Simulation summary

crystal & space group & case & functional & calculated band gap [eV] & measured \\
\hline
InGa3P2As2 & Cm & (010) surface, 10.0 Å film & HSE06@PBE & 1.49 & - \\
Si & Pm-3m & - & RPBE & 0.00 & Si (phase not stated): band gap 1.17 eV (near 0 K) \\
Li4Zn4Sb3P & P-43m & - & HSE06@PBE & 1.06 & - \\
Ga2AlAs3 & Imm2 & (010)-oriented surface, 18.1 Å thick film & r²SCAN+D3(BJ) & 1.18 & - \\
zinc-blende CdS & F-43m & - & B3LYP & 2.55 & band gap 2.4 eV (zincblende, 300 K, direct) \\
3R-MoSe2 & R3m & sheet, 2 layers & HSEsol & 1.61 & MoSe2 (R3m): optical gap 1.54 eV (nanostructure, 1 layer, photoluminescence) \\
CoCu & P-3m1 & (10-10)-oriented surface, 8.7 Å thick film & DFT-PBE & 0.00 & - \\
SnGeSb2Te5 & Cm & - & HSEsol & 0.00 & - \\
GaAl4As5 & Imm2 & (100) surface, 6.0 Å film & DFT (LDA) & 0.22 & - \\
SiO2 & Cc & - & HSE06@PBE & 7.42 & SiO2 (amorphous, fused silica): band gap 8.9 eV \\
Al4Te2SeS & - & freestanding sheet & PBE+D3 & 1.76 & - \\
Bi3SbTe6 & Cm & - & DFT (r2SCAN) & 0.37 & - \\